| Crystal | Space group | System | Method | Remark | Result | measured |
|---|---|---|---|---|---|---|
| ordered Ge₀.₀₆₂₅Si₀.₉₃₇₅ | Amm2 | (010) biaxial strain, ε = +1% | r²SCAN | doubtful | mean electron mass 0.27 m_e | - |
| Hf₂P₃I₃ | Pm | - | PBE+D3(BJ) | - | volume 25.0 Å³/atom | - |
| ilmenite-type ZnGeO₃ | R-3 | at 1.5 GPa | PBEsol | - | mean electron mass 0.24 m_e | - |
| Nb₂Mo₂Ge₃Si₅ | Amm2 | - | AM05 | - | calculated band gap 0.00 eV | - |
| HfN | P6₃/mmc | (0001) biaxial strain, ε = -1% | PET-MAD-S 1.6 (machine-learned potential) | - | lowest optical phonon at the zone centre (negative if imaginary) 135.9 cm⁻¹ | - |
| TiO2 | P42/nmc | - | PBE | - | lowest optical phonon at the zone centre (negative if imaginary) -49.72 cm⁻¹; mean electronic relative permittivity 7.861; long-wavelength refractive index (mean over directions) 2.804; birefringence (extraordinary less ordinary index) -0.479 | TiO2 (phase not stated): refractive index 2.71 (polymorph), size of the birefringence 0.287 (single crystal); TiO2 (rutile, P42/mnm): electronic permittivity 7.3 (square of refractive index) |
| CuPbAlAs2 | Pmmm | - | PBE+D3(BJ) | - | volume 25.7 Å³/atom | - |
| Si₂N₂O | Cmc2₁ | uniaxial strain ∥ [010]: +1% | SevenNet-0 (machine-learned potential) | - | volume 12.2 Å³/atom | unstrained Si2N2O (Cmc21): volume 11.70 Å³/atom (diffraction) |